DFT results

ScMg3LiO5 (space group #160) by r2SCAN meta-GGA -> volume 10.0 Å³/atom
Fe4ScYB4 (space group #123) by r2SCAN meta-GGA -> volume 11.2 Å³/atom
NbGdC2 (space group #194) by r2SCAN meta-GGA -> volume 13.8 Å³/atom
HgBi2F8 (space group #12) by DFT (PBEsol) -> volume 13.8 Å³/atom
Li3Fe2Si2O8 (space group P1) by r²SCAN+U -> volume 11.0 Å³/atom
CaYSnN3 (space group P3m1) by r2SCAN meta-GGA -> volume 13.7 Å³/atom
PdFeF5 (space group #14) by r2SCAN meta-GGA -> volume 12.8 Å³/atom
Y8P3I8 (space group #166) by DFT (PBE) -> volume 35.0 Å³/atom
FeZn2O3 (space group #44) by r²SCAN+U -> volume 12.0 Å³/atom
double perovskite CrAgCs2Br6 by r²SCAN+rVV10 -> volume 30.4 Å³/atom
AlNaGe2O6 (space group #81) by r2SCAN meta-GGA -> volume 15.0 Å³/atom
VCrO4 (space group #109) by HSE06 hybrid DFT -> volume 9.7 Å³/atom [experiment: VCrO4 (Cmcm): volume 11.38 Å³/atom (diffraction)]
Fe3AgO6 (space group #146) by r2SCAN meta-GGA -> volume 10.4 Å³/atom
TiCrP (space group P-62m) by DFT (PBE) -> volume 12.8 Å³/atom [experiment: volume 12.96 Å³/atom (diffraction)]
Be2Co3Sc (space group #191) by DFT (PBE) -> volume 11.6 Å³/atom
Al2SiO2N2 (space group #160) by r2SCAN meta-GGA -> volume 8.8 Å³/atom